First-principles data

Sn7ZnO8 [Cm] by HSE06@PBE -> calculated minimum vertical band gap 1.308 eV
PdAu7 [Cmmm], uniaxially strained by -1% along [100] by EAM (force field) -> cell volume per atom 16.7 Å³/atom
CuAu-ordered GaP0.5As0.5 by B3LYP -> calculated E_gap 2.21 eV; vs observed: GaP0.5As0.5 (alloy, F-43m): band gap = 2.0 eV (300 K)
HfZrN2 [P-6m2], -2.25% uniaxial strain along [1-100] by GGA-PBEsol -> calculated E_gap 0.00 eV
MnO2 [P4_2nm] by PBE+U (remark: doubtful) -> conduction-band effective mass 0.61 m_e
CaGeF4 [P4/nmm] by PBE+D3(BJ) -> formation energy -2.99 eV/atom
ordered Si0.5Sn0.5 [Cm] by MACE-MPA-0 (machine-learned potential) -> cell volume per atom 27.0 Å³/atom
TiHf2C2N [P3m1] by GGA-PBEsol -> formation energy -1.32 eV/atom
ordered Ga0.5Al0.5As [Cm], under biaxial strain of +2% in the (001) plane by GGA-PBEsol -> calculated minimum vertical band gap 0.600 eV
NbWReS6, two-dimensional crystal by PET-OMAD-S (machine-learned potential) -> formation energy -0.89 eV/atom
TiSi3O8 [C2/m], with the lattice vectors of GeSi3O8 by GGA-PBEsol -> ε(0) 23.1
ordered VMoS0.5Se3.5 [P3m1] by rev-vdW-DF2 -> magnetic moment per atom 0.14 Bohr magnetons per atom
W2Sn3S5Se5 [P3m1] by rev-vdW-DF2 -> density of states within about 0.4 eV of the Fermi energy 0.310 states/eV per atom
Cs2MnF4 [I4/mmm], under 2 GPa pressure by GGA-PBEsol -> cell volume per atom 18.5 Å³/atom
VO2 [Pmc2_1], under biaxial strain of +3% in the (001) plane by GGA-PBE (remark: not the ground state) -> magnetic moment per atom 0.00 Bohr magnetons per atom
Sn3Ge4Si3 [R3m], +3.6% shear strain between [1-100] and [0001] by GFN1-xTB (tight binding) -> elastic strain energy 2.248 meV atom⁻¹, shear stress component 0.769 GPa
CsCu2Br3 [Cmcm], with the lattice vectors of CsCu2I3 by HSE -> calculated minimum vertical band gap 2.971 eV; vs observed: unstrained CsCu2Br3 (Cmcm): optical gap = 3.89 eV (powder, photoluminescence excitation peak at room temperature)
VMoTe4 [P-6m2] by GGA-PBE (remark: doubtful: it includes the strain energy of another functional's geometry) -> formation energy -0.27 eV/atom
Cd3Se2Te [Cmc2_1] by r²SCAN -> calculated E_gap 0.78 eV
S [P3121] by PET-OMAD-S+D3(BJ) (machine-learned potential) (remark: doubtful: it relaxed to a cell whose proportions differ from the given one's by over 8%) -> bulk modulus K 28 GPa; vs observed: S (Fddd): bulk modulus = 7.61 GPa (298 K)
monoclinic HfO2 [P21/c] by r2SCAN+rVV10 -> mh* (harmonic average over directions) 2.509 m_e
Sb2Se [P4/nmm] by r2SCAN+rVV10 (remark: doubtful: it includes the strain energy of another functional's geometry) -> formation energy 0.16 eV/atom
Ga6N5As [P3m1] by GFN1-xTB (tight binding) -> lowest zone-center optical phonon frequency (negative if imaginary) 33.43 1/cm
ordered Cd0.75Hg0.25Te [Pm] by optB88-vdW -> cell volume per atom 37.0 Å³/atom